{"compound": "MgAgCu2 intermetallic", "space_group": "I4/mmm", "system": "(100) facet, 9.6 Å thick film", "method": "SCAN+rVV10", "remark": "doubtful: the k-mesh, or the interpolation on it, may be too coarse", "electron work function [eV]": 4.03}
{"compound": "InGa3Al2N6 (indium gallium aluminum nitride)", "space_group": "C2", "method": "HSE06", "calculated E_g (direct) [eV]": 3.092}
{"compound": "ScFe5Ga7 intermetallic", "space_group": "Cm", "method": "HISS", "mean density of states in a window of roughly ±0.4 eV centred on E_F [states/eV per atom]": 0.260, "spin polarisation in the vicinity of the Fermi level [%]": -21.74, "largest local magnetic moment (spin contribution) [μ_B]": 3.063}
{"compound": "Ni4GeSi3", "space_group": "Cmc2_1", "method": "r2SCAN+rVV10", "ΔE_f [eV/atom]": -0.42}
{"compound": "KNaCdSnS4", "space_group": "I-4", "system": "point defect Au_{Cd}, 1 of 4 replaced", "method": "HSE06", "ΔE_sub [eV]": 2.06}
{"compound": "W2As3 (tungsten arsenide)", "space_group": "C2/m", "system": "point defect Co_{W} (6-fold site), 1 of 12 replaced", "method": "HSE06", "remark": "doubtful: it includes the strain energy of another functional's geometry", "ΔE_sub [eV]": 0.83}
{"compound": "Pd2Ni2Zn3", "space_group": "R-3m", "system": "(10-11) surface, 7.0 Å film", "method": "r2SCAN+rVV10", "mean density of states in a window of roughly ±0.2 eV centred on E_F [states/eV per atom]": 0.503}
{"compound": "Ga3Al2N5 (gallium aluminum nitride)", "space_group": "Imm2", "system": "point defect Zn_{Ga} (site 1 of 2), 1 of 15 replaced", "method": "r2SCAN+rVV10", "calculated largest energy gap near the Fermi level [eV]": 2.894, "calculated highest occupied to lowest unoccupied eigenvalue gap [eV]": 0.000, "experiment": "Al0.4Ga0.6N (alloy, wurtzite, P63mc): band gap = 4.22 eV (film, 295 K, optical transmission)"}
{"compound": "CdSe (cadmium selenide)", "space_group": "R3m", "system": "point defect V_{Cd}⁰ (site 3 of 3), 24-atom supercell, Se-rich conditions", "method": "MACE-MPA-0+D3(BJ) (machine-learned potential)", "E_f [eV]": 1.15}
{"compound": "Hf3TaMn4 intermetallic", "space_group": "P4/mmm", "system": "point defect Bi_{Ta}, 1 of 4 replaced", "method": "r2SCAN+rVV10", "remark": "doubtful", "ΔE_sub [eV]": 1.50}
{"compound": "Ta4GeSi(101)", "space_group": "P4/mcc", "system": "7.9 Å thick film", "method": "BEEF-vdW", "mean density of states in a window of roughly ±0.2 eV centred on E_F [states/eV per atom]": 0.818}
{"compound": "La3IrPt2 intermetallic", "space_group": "C2/m", "system": "(100) facet, 20.6 Å thick film", "method": "GAM", "electron work function [eV]": 3.12}
{"compound": "Ca2Au2PSb", "space_group": "P3m1", "system": "point defect V_{Ca}⁰ (site 2 of 2), pure-element reservoirs, 24-atom supercell", "method": "r2SCAN", "remark": "doubtful", "E_f [eV]": 3.07}
{"compound": "B3 BeTe", "system": "point defect Cl_{Te}, 1 of 27 replaced", "method": "r2SCAN+D3(BJ)-ATM", "remark": "doubtful", "ΔE_sub [eV]": 1.31}
{"compound": "Nb4Ir5", "space_group": "I4/mmm", "method": "MACE-MPA-0 (machine-learned potential)", "C44 [GPa]": 136.2, "highest zone-center phonon frequency of the computed cell [1/cm]": 215.7, "VRH Poisson's ratio": 0.324, "longitudinal sound speed in the polycrystalline material [km/s]": 5.218, "aggregate shear-wave velocity V_S [km/s]": 2.661, "elastic Debye temperature θ_D [K]": 351.8}
{"compound": "Ta6CoC3S6", "space_group": "C2/m", "system": "point defect V_{S}⁰ (site 2 of 2), 32-atom supercell", "method": "r2SCAN", "average outward relaxation of the first-neighbor shell around the defect [Å]": 0.073, "maximum change in position of a host atom [Å]": 0.108}
{"compound": "Cd8S3Se5", "space_group": "P3m1", "system": "point defect V_{Cd}⁰ (site 5 of 8), 48-atom supercell", "method": "r2SCAN", "remark": "doubtful: the moment doesn't fit the electron count, so bands are partly filled on this k-mesh", "total spin moment m_s of the cell [μ_B]": 1.554, "largest local magnetic moment (spin contribution) [μ_B]": 0.253}
{"compound": "Sc3PdAl3Si2 (scandium palladium aluminum silicide)", "space_group": "P-62m", "system": "(10-10) facet, 11.4 Å thick film", "method": "HSE06", "mean density of states in a window of roughly ±0.2 eV centred on E_F [states/eV per atom]": 0.195}
{"compound": "Fr2PoCl4Br2", "space_group": "I4/mmm", "method": "PBEsol", "C13 [GPa]": 7.70, "C33 [GPa]": 15.99, "C44 [GPa]": 6.84, "VRH Poisson's ratio": 0.268, "longitudinal sound speed in the polycrystalline material [km/s]": 1.902, "aggregate shear-wave velocity V_S [km/s]": 1.071}
{"compound": "MgCd3S2Se2", "space_group": "R3m", "method": "AM05", "electron effective mass [mₑ]": 0.12}
{"compound": "Rb3O4F", "space_group": "I4/mmm", "system": "(100) surface, 10.1 Å film", "method": "LDA", "mean density of states in a window of roughly ±0.2 eV centred on E_F [states/eV per atom]": 1.536}
{"compound": "CrSeBr", "space_group": "P3m1", "system": "two-dimensional structure, 1-layer", "method": "LDA", "ΔE_f [eV/atom]": -0.62}
{"compound": "Mo4Co3 intermetallic", "space_group": "P6/mmm", "method": "GAM", "C33 [GPa]": 554.6, "C44 [GPa]": 120.1, "VRH Poisson's ratio": 0.279}
{"compound": "Cs2KIrH6", "space_group": "Fm-3m", "system": "(110) surface, 9.3 Å film", "method": "HSE06", "surface energy γ [J m-2]": 0.32}